According to PBE+D3(BJ), trigonal Ga₂AlN₃ (P3m1, #156) (biaxially strained by +1% in the (0001) plane) has a theoretical band gap of 2.14 eV. In experiments on Ga2AlN3 (alloy, P63mc), the band gap is 4.09 eV (film, photoluminescence peak). At the DFT (PBEsol) level, SnS (Fm-3m) (on the lattice of PbS) shows a theoretical band gap of 0.36 eV. In the lab, unstrained SnS (α, herzenbergite) shows a band gap of 1.1 eV (bulk).